Within rVV10, GeSi11 (P3m1) is found to have an average electron effective mass of 0.28 mₑ.
Within LDA, L10 NiFe (P4/mmm) is found to have a magnetic moment per atom of 1.60 μB/atom. When Fe0.5Ni0.5 (alloy, Fm-3m) is measured, the saturation moment per atom is 1.69 μB (experimental value quoted from Swartzendruber et al.).